DFT results

Co1 Ir2 Ru2 (R3m), uniaxially strained by +1.5% along [0001]
functional: PET-OMat-S (machine-learned potential)
volume per atom: 13.7 Å³/atom

Hf1 Se6 Ti1 Zr1, isolated sheet, +0.75% equibiaxial in-plane strain
functional: GGA-PBEsol
average distance from each atom to its closest neighbor: 2.591 Å
thickness d from the bottommost to the topmost atom: 3.101 Å
minimum first-shell distance around Se: 2.572 Å
longest center-to-vertex distance in the Se coordination polyhedron: 2.668 Å

Ca2 Hf1 O6 Zr1 (P4/mmm)
functional: r²SCAN
volume per atom: 13.8 Å³/atom

c-BP, (001) plane strained biaxially by -1.5%
functional: GGA-PBEsol
E_strained − E_unstrained: 6.628 meV per atom
mean biaxial stress (tension positive): -6.151 GPa

C1 Fe6 Hf3 Sn2 (P-3m1)
functional: GGA-PBEsol
volume per atom: 13.3 Å³/atom

fcc Fe (Fm-3m)
functional: DFT-LDA
remark: not the ground state
net magnetization: 0.00 μ_B/atom
observed: Fe (fcc, Fm-3m): saturation moment per atom = 2.5 μB (film, metastable fcc, epitaxial, high-spin, lattice constant 3.65 A)

B2 Ba1 O6 Zr1 (R-3), (0001) plane strained biaxially by -2%
functional: GGA-PBEsol
remark: doubtful
harmonic average of the effective mass of holes over crystal directions: 2.170 m0

Hg1 S2 Zn1 (P3m1), (0001) plane strained biaxially by +0.8%
functional: DFT-LDA
calculated band gap E_g: 0.15 eV

C3 Hf2 N1 Zr2 (R3m), uniaxially strained by +3% along [0001], zero transverse strain
functional: GGA-PBEsol
average distance from each atom to its closest neighbor: 2.300 Å
minimum first-shell distance around Zr: 2.287 Å
longest center-to-vertex distance in the Zr coordination polyhedron: 2.374 Å

C1 Si3 Sn4 (P3m1)
functional: GGA-PBEsol
volume per atom: 24.2 Å³/atom

Al2 In1 P3 (P3m1)
functional: DFT-LDA
unit-cell edge length a: 3.933 Å
c: 9.643 Å
ρ_calc: 3.364 g/cm3
average distance from each atom to its closest neighbor: 2.373 Å

Au2 S6 Te1 V3 (P-62m)
functional: r²SCAN
ΔH_f: -0.78 eV per atom

GeSi5N8 (Pm)
functional: GGA-PBE
ΔH_f: -0.90 eV per atom

Ge1 Si3 Ti2 V2 (Pmmm)
functional: r²SCAN
volume per atom: 14.0 Å³/atom

Al4 As1 P1 Sb2 (Pm)
functional: GW (G₀W₀@PBE)
calculated min. direct gap: 1.364 eV

Cd1 F8 Fe2 (I422)
functional: PBE+U
net magnetization: 0.00 μ_B/atom

ScTaO4 (Cmc21)
functional: GGA-PBE
calculated band gap E_g: 3.48 eV

Pt1 S2 Se2 Ti1 (Pm)
functional: PET-OMat-S (machine-learned potential)
remark: doubtful: it includes the strain energy of another functional's geometry
ΔH_f: -0.72 eV per atom

Ba2 Ca1 Cl6 (I4/mmm)
functional: PET-MAD-S 1.6 (machine-learned potential)
softest optical mode frequency at q = 0 (negative if unstable): -43.96 cm⁻¹

Al1 As3 Ga2 (Imm2)
functional: HSE06@PBE
calculated min. direct gap: 1.366 eV

Ag3 In8 Ni1 (C2), uniaxially strained by +1% along [001], zero transverse strain
functional: GGA-PBEsol
remark: doubtful
density of states within about 0.4 eV of the Fermi energy: 0.382 states/eV per atom

N2 V1 Zr1 (P4/mmm), under 2.5 GPa pressure
functional: DFT-LDA
calculated band gap E_g: 0.00 eV

Cd2 Hg3 S3 Se2 (R3m)
functional: Stillinger-Weber (force field)
G_VRH: 27.53 GPa
modulus of elasticity (Hill average): 71.53 GPa
C11: 97.63 GPa
C12: 41.04 GPa
C13: 38.40 GPa
C33: 104.0 GPa

Au2 In3 Pd1 Sn6 (Cm), (100) plane strained biaxially by +1.5%
functional: GGA-PBEsol
density of states within about 0.4 eV of the Fermi energy: 0.432 states/eV per atom
E_strained − E_unstrained: 2.009 meV per atom
mean biaxial stress (tension positive): 0.851 GPa

double perovskite Sr2MgMoO6 (I4/m), uniaxially strained by -2.4% along [100]
functional: GGA-PBEsol
volume per atom: 12.0 Å³/atom
observed: unstrained Sr2MgMoO6 (P-1): volume = 12.29 Å³/atom (diffraction)

In1 Sb1 Se4 (Cmmm)
functional: PBE+D3(BJ)
density of states within about 0.2 eV of the Fermi energy: 0.529 states/eV per atom

Co1 Ni4 Si10 (R-3m), uniaxially strained by -1% along [0001]
functional: GGA-PBE
mean transverse normal strain: 0.250 %

TiWRu3Ni3 (Pmm2), +1.5% biaxial strain in the (100) plane
functional: GGA-PBE
calculated band gap E_g: 0.00 eV

MgF2 (Pnma)
functional: GGA-PBE
remark: without LO-TO splitting
highest Γ-point phonon frequency: 500 cm⁻¹
observed: MgF2 (rutile, P42/mnm): highest zone-centre phonon = 511.2 cm⁻¹ (single crystal, 300 K, Raman spectroscopy)

Ga1 Ge1 Sb3 Sn1 Te8 (Pm), uniaxially strained by -2.4% along [010]
functional: PBE+D3(BJ)
unit-cell edge length a: 7.301 Å
unit-cell parameter b: 4.062 Å
c: 13.74 Å
ρ_calc: 6.809 g/cm3
average distance from each atom to its closest neighbor: 2.910 Å
minimum first-shell distance around Sn: 2.999 Å

In1 N2 Sc1 (R-3m), (0001) plane strained biaxially by +2%
functional: GGA-PBEsol
remark: without LO-TO splitting
highest Γ-point phonon frequency: 585 cm⁻¹

GeSe, sheet, +1.5% uniaxial strain along a shortest lattice vector
functional: GGA-PBEsol
remark: without LO-TO splitting
highest Γ-point phonon frequency: 238 cm⁻¹